Simulation summary

DFT-PBEsol predicts that monoclinic ZrNb(001) [P2₁/m] (11.3-Å-thick slab) has a work function of 3.44 eV.
HSE06+D3(BJ) predicts that orthorhombic HInO₂ [Pmn2₁] has a calculated widest gap near the Fermi level of 3.258 eV and a calculated gap between filled and empty levels of 3.258 eV. When it is measured, the optical gap is 3.7 eV (at an unstated temperature, by diffuse reflectance, on a powder).
DFT-PBE gives the neutral F interstitial in rhombohedral Sc₄InN₅ [R3̄m] (30-site supercell, all Δμ = 0 relative to the elemental phases) (remark: doubtful: it includes the strain energy of another functional's geometry) a formation energy of 1.33 eV.
DFT-PBE gives Y2Re2AlSb [Amm2] a calculated band gap of 0.00 eV.
PET-OMAD-S+D3(BJ) (machine-learned potential) predicts that a neutral vacancy on the Sb sublattice (site 3 of 4) in triclinic Sb₄SeTe₅ [P1] (30-site supercell, all Δμ = 0 relative to the elemental phases) has a formation energy of 1.11 eV.
DFT-PBEsol gives the (010) surface of CrTaO4 [Cmmm] (13.1 Å film) a mean distance to the nearest neighbour of 1.940 Å, a distance between the film's outermost nuclei of 12.42 Å and a shortest distance between two atoms of 1.890 Å.
PET-OMat-S (machine-learned potential) gives orthorhombic Fe₂CoPd [Pmma] a shear modulus (Hill average) of 53.62 GPa, a Young's modulus (Hill average) of 145.3 GPa, a highest zone-centre vibration of the computed cell of 298.5 cm⁻¹, a Poisson's ratio (Hill average) of 0.355, a longitudinal speed of sound in a polycrystal of 5.131 km/s and a transverse speed of sound in a polycrystal of 2.436 km/s.
DFT-PBEsol gives trigonal MgZn₃O₄ [P3m1] a volume of 11.9 Å³/atom.
DFT-PBEsol gives rhombohedral Sn₂PbSi(112̄0) [R3m] (4.5-Å-thick slab) a mean distance to the nearest neighbour of 2.762 Å, a distance between the film's outermost nuclei of 2.818 Å and a shortest distance between two atoms of 2.653 Å.
HSE06@PBE gives trigonal SnSSe [P3̄m1] a calculated band gap of 1.32 eV. Experiment gives SnSSe (alloy, P-3m1) a band gap of 1.59 eV (nanostructure, diffuse reflectance).
DFT-PBEsol predicts that a neutral Si vacancy (site 8 of 9) in Ge2Si9C [P3m1] (48-atom cell) has a calculated gap between filled and empty levels of 0.000 eV.
hybrid DFT (HSE06) predicts that the (100) surface of SnSi2 [C2/m] (6.2 Å film, hydrogen-capped) has a calculated smallest direct gap of 1.797 eV.
DFT-PBE gives WMn2B4 [Immm] a volume of 8.5 Å³/atom.
DFT-PBE gives monoclinic VWSi₄(100) [C2/m] (3.9-Å-thick slab) a density of states within about 0.2 eV of the Fermi level of 1.201 states/eV per atom.
PET-OMat-S+D3(BJ) (machine-learned potential) gives tetragonal ZnSn₃O₄ [I4mm] a volume of 17.1 Å³/atom.
DFT-PBEsol gives the (100) surface of Lu2Si3N4O3 [P-421m] (7.6 Å film) (remark: doubtful: it includes the strain energy of another functional's geometry) a surface energy of 2.51 J/m2.
DFT (LDA) gives the (100) surface of Al2SeS [Pmn21] (5.6 Å film) an electron affinity of 4.65 eV.
PBE0@PBE predicts that the (11-20) surface of MgCdTe2 [R3m] (13.9 Å film) has an ionization energy of 6.39 eV.
DFT-PBE gives monoclinic CuInTe₂ (copper indium ditelluride) [C2/m] a volume of 25.2 Å³/atom. Experiment gives CuInTe2 (I-42d) a volume of 29.33 Å³/atom (diffraction).
DFT (LDA) predicts that ferroelectric orthorhombic hafnium(IV) oxide(100) (10.5-Å-thick slab) (remark: doubtful: it includes the strain energy of another functional's geometry) has a surface energy of 2.02 J/m2.
DFT-PBEsol gives MnP-type zirconium monotelluride(010) (9.3-Å-thick slab) a surface energy of 1.14 J/m2.
r2SCAN+rVV10 predicts that I at the Te position in tetragonal HfSiTe (hafnium silicon telluride) [P4/nmm] (site fraction 1/8) (remark: doubtful: it includes the strain energy of another functional's geometry) has a substitution energy of -0.09 eV.
DFT (r2SCAN) gives monoclinic MoGeSi(110) [C2/m] (6.0-Å-thick slab) a density of states within about 0.2 eV of the Fermi level of 0.609 states/eV per atom.
DFT-PBEsol predicts that Zn at the Ga position (site 2 of 2) in monoclinic InGa₂Al₃P₆ [Cm] (site fraction 1/6) has a lattice constant a of 14.51 Å, a lattice constant b of 3.883 Å, a lattice constant c of 9.302 Å, a mean distance from the doped site to its 4 nearest neighbours of 2.348 Å and a change in volume per atom of -0.289 %.
DFT (r2SCAN) gives a neutral vacancy on the Ge sublattice in hexagonal Ti₂SiGe [P6̄m2] (periodic cell with 36 atoms) a density of states within about 0.4 eV of the Fermi level of 0.515 states/eV per atom.
r2SCAN+rVV10 gives monoclinic ZrTi₅N₆(100) [C2/m] (6.4-Å-thick slab) a density of states within about 0.2 eV of the Fermi level of 0.363 states/eV per atom.
SevenNet-0 (machine-learned potential) predicts that Ti4FeCo5Ga2 [Amm2] has a shear modulus (Hill average) of 43.55 GPa, a Young's modulus (Hill average) of 120.4 GPa, a highest zone-centre vibration of the computed cell of 339.0 cm⁻¹, an energy of mixing from Ti2Fe3Ga and Ti2Co3Ga in the P63/mmc structure of -3.893 meV/atom, a Poisson's ratio (Hill average) of 0.383 and a longitudinal speed of sound in a polycrystal of 5.617 km/s.
DFT-PBEsol predicts that the (11-20) surface of Al2PSb [R3m] (12.4 Å film) (remark: doubtful: it includes the strain energy of another functional's geometry) has a surface energy of 0.62 J/m2.
DFT-PBEsol gives monoclinic YScAl₄N₆ [Pm] a mean distance from Sc to its 6 nearest neighbours of 2.155 Å and a mean distance from Al to its 6 nearest neighbours of 2.126 Å.
r2SCAN+rVV10 predicts that a (0001)-oriented surface of heazlewoodite (trinickel disulphide) (9.3-Å-thick slab) has a work function of 5.38 eV.
DFT-PBEsol predicts that rhombohedral GeSi₃ [R3m] (+1% biaxial strain in the (0001) plane ({111} of the parent cubic lattice)) has a calculated widest gap near the Fermi level of 0.382 eV and a calculated gap between filled and empty levels of 0.382 eV.
r2SCAN+rVV10 predicts that a two-dimensional structure of monoclinic Mo₂SSe₃ [Cm] (3-layer slab) (remark: doubtful) has a mean electron effective mass of 0.71 m_e.